Simulation summary

According to DFT-PBE, InAlO3 (R3c) (+1% biaxial strain in the (10-10) plane) has a calculated minimum direct band gap of 2.213 eV.
According to DFT-PBE, CoCu₂Ni₂ (#160) (-1.5% equibiaxial strain in (0001)) has a density of electronic states g(E) within roughly 0.2 eV on either side of the Fermi level of 0.915 states/eV per atom, a spin polarisation near the Fermi level of -51.80 % and a maximum atom-resolved spin moment of 1.622 μB.
According to DFT-PBE, B3As2Sb (Cc) has a calculated band gap of 1.0 eV.
At the DFT-PBE level, Sr2Au2SiGe (Pmm2) shows a density of electronic states g(E) within roughly 0.2 eV on either side of the Fermi level of 0.525 states/eV per atom.
At the DFT-PBEsol level, H₈InN₄Rb (#85) (+1.5% equibiaxial strain in (001)) shows a lattice constant a of 7.705 angstrom, a length of lattice vector c of 5.359 angstrom, a volumetric mass density of 2.760 g/cm³, a mean nearest-neighbour (NN) spacing of 1.245 angstrom, a smallest first-neighbour distance of hydrogen of 1.028 angstrom and a first-shell H bond distance (max.) of 1.031 angstrom.
According to DFT-PBE, GaLuO₃ (#12) has a m_e* of 0.35 m₀.
According to PBE+U, Cu₂F₈GdNa (#97) has a maximum atom-resolved spin moment of 6.850 μB.
According to DFT-r2SCAN, N₅NbTi₄ (#12) (+2% equibiaxial strain in (010)) has a calculated band gap of 0.0 eV.
At the DFT-PBEsol level, CoHf2 (Fm-3m) shows a frequency of the lowest Γ-point optical mode (negative values denote imaginary frequencies) of 159.7 cm-1.
According to HSE06@PBE, MgS₄Zn₃ (#156) has a calculated minimum direct band gap of 3.517 eV. In experiments on Zn0.75Mg0.25S (alloy, P63mc), the band gap is 3.95 eV (film, 300 K, optical transmission).
At the revPBE level, Mg₂O₄V (#227) (ferromagnetic) (remark: doubtful) shows a spin polarisation near the Fermi level of 100 %.
According to DFT-PBE, Li₂NbO₆Ta (#148) (under an applied pressure of 5 GPa) has a lattice constant a of 5.147 angstrom, a length of lattice vector c of 13.74 angstrom, a volumetric mass density of 6.065 g/cm³, a mean nearest-neighbour (NN) spacing of 1.965 angstrom, a smallest first-neighbour distance of oxygen of 1.960 angstrom and a first-shell O bond distance (max.) of 1.988 angstrom.
According to RPBE, KIrIn (F-43m) has a calculated band gap of 0.0 eV.
At the rev-vdW-DF2 level, Pb3SeO6 (P21/m) (on the lattice of Pb3SO6) shows a mean nearest-neighbour (NN) spacing of 1.969 angstrom.
At the PET-OMat-S (machine-learned potential) level, lithium iron phosphate (LiFePO₄) (#62) (-1% equibiaxial strain in (001)) (remark: not the ground state) shows an E(ε) − E(0) of 1.297 meV per atom and a mean in-plane normal stress in the tension-positive convention of -1.964 GPa.
At the HSE06@PBE level, tantalum pentoxide (Ta₂O₅) (#59) shows a calculated minimum direct band gap of 4.700 eV. In the lab, Ta2O5 (Amm2) shows a band gap of 4.0 eV (powder, diffuse reflectance).